DFT results

| formula | space group | case | theory | calculated band gap [eV] | observed |
|---|---|---|---|---|---|
| ordered Cd0.5Zn0.5Se | R3m, #160 | (0001) biaxial strain, ε = +1% | r²SCAN | 1.2 | unstrained Cd0.5Zn0.5Se (alloy, F-43m): band gap 2.1 eV (experimental value quoted from Adachi's 2009 compilation) |